Task: estimate the DFT (r2SCAN) result for Pd9CuIn2 in #123.
Answer: reflectance (450 nm) 56 %, reflectance (550 nm) 62 %, reflectance (633 nm) 64 % and reflectance (650 nm) 65 %

Task: estimate the r2SCAN+U+rVV10 result for KCr2F12 in P-1.
Answer: site moments (Cr) 0.51 μB

Task: estimate the DFT (r2SCAN) result for SrLa2Ag2 in #127.
Answer: mean Bader charge (Sr) 0.91 e, mean Bader charge (La) 1.10 e and mean Bader charge (Ag) -1.55 e

Q: What does r2SCAN+rVV10 give for Y5AgTe4 in #87?
A: The elastic constant (C16) is -19.4 GPa.

Q: What does r2SCAN+rVV10 give for C18H16CdN14O2 in #2?
A: The calculated band gap is 3.25 eV.

Task: estimate the hybrid DFT (HSE06) result for Zn3V2O8 in C2/c.
Answer: calculated least direct gap 4.61 eV and calculated band gap with spin-orbit coupling 4.60 eV
When Zn3V2O8 (Cmce) is measured, the band gap is 2.96 eV (powder, UV-vis absorption edge with integrating sphere).

Task: estimate the r2SCAN+U result for KPbNpCl6 in #163.
Answer: electrons per atom (filled shells, K 3p) 6.0, band centre from the valence band top (filled shells, K 3p) -13.23 eV, electrons per atom (filled shells, Pb 6s) 2.0, band centre from the valence band top (filled shells, Pb 6s) -7.18 eV, electrons per atom (filled shells, Pb 6p) 1.2 and electrons per atom (filled shells, Np 6d) 1.6

Q: What does DFT (r2SCAN) give for Rb2Tl2PdO6 in #12?
A: The elastic constant (C11) is 162 GPa, the elastic constant (C12) is 71.2 GPa, the elastic constant (C13) is 33.7 GPa, the elastic constant (C22) is 162 GPa, the elastic constant (C23) is 30.2 GPa and the elastic constant (C33) is 102 GPa.

Q: What does DFT (r2SCAN) give for RuRh3In4 in #123?
A: The volume is 16.4 Å³ per atom.

Task: estimate the DFT (r2SCAN) result for Ce2Sc2Si2C in #139.
Answer: calculated band gap 0.00 eV

Task: estimate the DFT (r2SCAN) result for LaMgCu4Al2 in R-3m.
Answer: field gradient Vzz (La) -9.50 ×10²¹ V/m², field gradient's asymmetry (La) 0.00, quadrupole coupling size (La) 47.3 MHz, highest NQR line (La) 10.1 MHz, field gradient Vzz (Mg) -0.97 ×10²¹ V/m² and field gradient's asymmetry (Mg) 0.00

Task: estimate the hybrid DFT (HSE06) result for C6H16N2O6 in #4.
Answer: calculated least direct gap 5.52 eV and calculated band gap with spin-orbit coupling 5.48 eV